Compound, Space group, Case, experiment, Method, Remark, Result
MoN2Ta, #25, -, -, RPBE, -, V/N 11 Å3/atom
AsB2N, #164, at the lattice parameters of B2NP, -, rev-vdW-DF2, -, computed band gap 0.0 eV
As3LaW, #167, -, -, DFT (PBE), doubtful, density of electronic states g(E) within roughly 0.2 eV on either side of the Fermi level 0.437 states/eV per atom
C2Sr-II, -, "-3% strain along the [001] axis, no transverse cell relaxation", -, rSCAN, -, computed band gap 2.5 eV
CuFe, #123, -, "CuFe (alloy, Fm-3m): saturation moment per atom 1.162 μB (0 K, saturation magnetization)", WC, -, net magnetic moment μ 1.3 μB/atom
B5GaN5P, #156, -, -, r2SCAN+rVV10, -, V/N 10 Å3/atom
C8HfSi7, #6, -, -, DFT (r2SCAN), -, computed smallest valence-to-conduction band gap at the same k-point 2.205 eV
Cl4Cs6O, #167, (0001) plane strained biaxially by +2%, -, DFT (PBE), -, out-of-plane strain ε⊥ for the (0001) orientation -1.051 %
N3TaVW, #38, under 1.5 GPa, -, vdW-DF-cx, -, density of electronic states g(E) within roughly 0.2 eV on either side of the Fermi level 0.409 states/eV per atom
Ge3Si3N8, C2, -, -, DFT (PBE), -, conduction-band effective mass 0.34 m0
AlIn2P3, #156, -, -, r2SCAN+rVV10, -, lowest ω_opt(Γ) (< 0 if imaginary) 50.72 1/cm
N2NbZr, #123, uniaxially strained by -1.5% along [100], -, PET-MAD-S 1.6 (machine-learned potential), -, V/N 11 Å3/atom
GeMn2MoO7, #8, -, -, PBE+U, -, net magnetic moment μ 0.9 μB/atom
CuGaOS, #156, -, -, SevenNet-l3i5 (machine-learned potential), -, GH 17.78 GPa; aggregate Young's modulus Y (VRH) 49.22 GPa; stiffness matrix element C11 81.50 GPa; stiffness matrix element C12 57.76 GPa; stiffness matrix element C13 60.53 GPa; stiffness matrix element C33 140.9 GPa
ZrTaGe2Si2, C2, -, -, DFT (PBE), -, V/N 16 Å3/atom
H3AlSe3, P212121, -, -, HSE06@PBE, -, computed smallest valence-to-conduction band gap at the same k-point 2.501 eV
In2GaSb3, Imm2, -, -, optB88-vdW, -, lowest ω_opt(Γ) (< 0 if imaginary) 31.35 1/cm
WZrN2, Pmma, -, -, optB88-vdW, -, density of electronic states g(E) within roughly 0.2 eV on either side of the Fermi level 0.291 states/eV per atom
Ag3Au, #187, -, -, WC, -, formation enthalpy 0.0 eV atom⁻¹
S2Se2TaW, -, sheet, -, DFT (PBEsol), -, density of electronic states g(E) within roughly 0.2 eV on either side of the Fermi level 0.541 states/eV per atom
HfTi7Si8, Fmmm, +1% biaxial strain in the (100) plane, -, DFT (r2SCAN), -, longest Ti bond length in the first coordination shell 2.910 Å; out-of-plane strain ε⊥ for the (100) orientation -0.956 %
GeSb8Si3Zn4, #81, -, -, DFT (PBE), -, V/N 29 Å3/atom
BiC2Nb, #156, -, -, PBE+D3(BJ), -, density of electronic states g(E) within roughly 0.2 eV on either side of the Fermi level 0.428 states/eV per atom
NbSi6V2, #21, under 4 GPa, -, DFT (PBEsol), -, density of electronic states g(E) within roughly 0.2 eV on either side of the Fermi level 0.484 states/eV per atom
Al3N4Y, #6, -, -, DFT (PBEsol), -, Y-site bond length averaged over the 4 nearest neighbours 2.186 Å
TaV2W3, #65, uniaxially strained by +0.75% along [100], -, DFT (LDA), -, V/N 15 Å3/atom
AlGa2N3, #186, -, "AlGa2N3 (alloy, P63mc): band gap 4.09 eV (film, photoluminescence peak)", hybrid DFT (HSE06), -, computed band gap 3.6 eV
MgSiS3, Cm, at 1.5 GPa, -, HSE06@PBE, -, computed band gap 2.5 eV
half-Heusler BiPdY, -, -, -, DFT (r2SCAN), -, V/N 25 Å3/atom
Hf2ZrTiO8, I-4, "+2.4% biaxial strain in the (100) plane, other dimensions held", -, hybrid DFT (HSE06), -, computed band gap 5.1 eV
CuPdSn2, #58, at the lattice parameters of AuCuSn2, -, DFT (LDA), -, density of electronic states g(E) within roughly 0.2 eV on either side of the Fermi level 0.481 states/eV per atom
CV2, #164, (0001) plane strained biaxially by +0.75%, -, DFT (PBE), -, density of electronic states g(E) within roughly 0.2 eV on either side of the Fermi level 0.536 states/eV per atom; mean magnitude of the group velocity on the Fermi surface 2.167 10⁵ m/s